[rVV10] MgSn2O3 (Pmmn, #59), atomically thin sheet, 1-layer: calculated band gap = 2.51 eV
[DFT-HSE06] AgAlS2 (Pna21), (010) surface, 11.8 Å film: calculated band gap = 3.26 eV; vs experimental value: bulk AgAlS2 (I-42d): band gap = 3.13 eV (single crystal, room-temperature gap)
[HLE16] SnTeS4, neutral Te vacancy in a sheet, 36-atom cell: E_vac − E_VBM = 7.77 eV
[r2SCAN+SOC] Ti5Ga2Sn (Fmmm), Ge substituting for Sn, 1 in 4: N(E) within ~0.4 eV of E_F = 1.135 states/eV per atom
[DFT-HSE06] TaRh2 (I41/amd), (101) surface, 7.6 Å film (remark: doubtful: it includes the strain energy of another functional's geometry): specific surface energy = 2.90 J m-2
[DFT-PBEsol] YAgS2 (P3m1, #156): calculated lowest direct bandgap = 2.054 eV
[DFT-HSE06] Pb5SnTe6 (P2/m, #10), point defect Te_Pb^{×} (site 2 of 3), 24-atom supercell, referenced to the pure elements (remark: doubtful: it includes the strain energy of another functional's geometry): formation energy = 2.17 eV
[DFT-PBEsol] Cs2Lu2Bi2S (I4/mmm), neutral Cs vacancy, 35-atom cell, from the pure elements: formation energy = 1.66 eV